First-principles data

* iron telluride (FeTe) [I-4m2, #119]: r2SCAN V/N 28.1 Å^3/atom; vs experiment: FeTe (P63/mmc): volume 17.67 Å³/atom (diffraction)
* holmium palladium germanide (Ho2PdGe6) [Amm2, #38]: r2SCAN V/N 19.7 Å^3/atom
* Lu3BiMo2O12 [P2/c]: r2SCAN+U V/N 12.3 Å^3/atom
* Hf-Co compound Hf2Co17 [R-3m, #166]: r2SCAN V/N 11.9 Å^3/atom
* thallium gallium telluride (TlGaTe2) [I4/mcm, #140]: r2SCAN V/N 31.8 Å^3/atom; vs experiment: volume 30.48 Å³/atom (diffraction)
* CdGa2GeAs4 [I-42m, #121]: r2SCAN V/N 24.0 Å^3/atom
* aluminum titanium nitride (AlTiN2) [P4/nmm, #129]: r2SCAN+rVV10 V/N 8.9 Å^3/atom
* TaNbC2 [P63/mmc]: r2SCAN V/N 11.2 Å^3/atom
* Rh2WO6 [P312]: r2SCAN+U V/N 10.6 Å^3/atom
* Li2PdAg2 [R-3m]: rev-vdW-DF2 V/N 15.4 Å^3/atom
* K4Pt [P4/mcc]: r2SCAN+rVV10 V/N 48.9 Å^3/atom
* hafnium nickel silicide (HfNiSi) [Pnma, #62]: r2SCAN V/N 14.4 Å^3/atom
* mercury cadmium zinc selenide (Hg2CdZnSe4) [P-42m, #111]: r2SCAN+rVV10 V/N 27.1 Å^3/atom
* yttrium tungsten oxide (Y6WO12) [R-3, #148]: r2SCAN V/N 13.5 Å^3/atom; vs experiment: volume 13.48 Å³/atom (diffraction)
* ScTi2B2N2 [P-3m1, #164]: r2SCAN V/N 9.5 Å^3/atom
* Ni-In-Ga-Sn compound Ni9In6Ga2Sn [P6/mmm, #191]: r2SCAN V/N 16.4 Å^3/atom
* TiNbMoSb2Te5 [Cm, #8]: r2SCAN+rVV10 V/N 23.3 Å^3/atom
* B2O3-I: r2SCAN V/N 9.1 Å^3/atom; vs experiment: volume 9.05 Å³/atom (diffraction)
* NaBaAsS3 [P-3, #147]: r2SCAN+D3 V/N 25.9 Å^3/atom
* Mg(XeF2)2(BF4)2 [Fdd2, #43]: r2SCAN+rVV10 V/N 15.8 Å^3/atom
* cobalt iron sulfide (CoFe3S4) [P-42m, #111]: r2SCAN V/N 19.1 Å^3/atom
* cadmium zinc beryllium telluride (Cd2ZnBe7Te10) [P-4m2, #115]: r2SCAN+rVV10 V/N 25.3 Å^3/atom
* Ta9Ir8AuGa2Ge7 [Imm2, #44]: r2SCAN V/N 18.0 Å^3/atom
* Ca2VO4(O2) [P21/c]: r2SCAN+U V/N 13.8 Å^3/atom